Computed values

According to GGA-PBE, Hf₂Pb₂N₃F₃ [Pmmm, orthorhombic] (at 8 GPa) has a mean atomic volume of 14.3 Å3/atom.

According to LDA, Al₂GaInO₆ [Cm, monoclinic] has a mean atomic volume of 10.1 Å3/atom.

At the PET-OMat-S (machine-learned potential) level, MoHf₃Si₄ [Pm, monoclinic] shows a mean atomic volume of 16.3 Å3/atom.

According to Stillinger-Weber (force field), Cd₂SSe [Cm, monoclinic] (Cm ordering, 56% unlike pairs) has a mean atomic volume of 26.2 Å3/atom.

According to CHGNet 0.3.0 (machine-learned potential), In2PAs [Cm] (+1.6% biaxial strain in the (001) plane) has a mean atomic volume of 28.2 Å3/atom.

At the LDA level, ZnCd₂Pt [P4/mmm, tetragonal] (uniaxially strained by -2% along [001]) shows a mean atomic volume of 16.7 Å3/atom.

At the r²SCAN level, Ru₃Mo [P3m1, trigonal] (uniaxially strained by +3% along [0001]) shows a mean atomic volume of 14.3 Å3/atom.

In experiments on unstrained CdS (P63mc), the volume is 25.12 Å³/atom (diffraction). At the PET-MAD-S 1.6 (machine-learned potential) level, wurtzite CdS [P6₃mc, hexagonal] (uniaxially strained by -1% along [112̄0]) shows a mean atomic volume of 25.3 Å3/atom.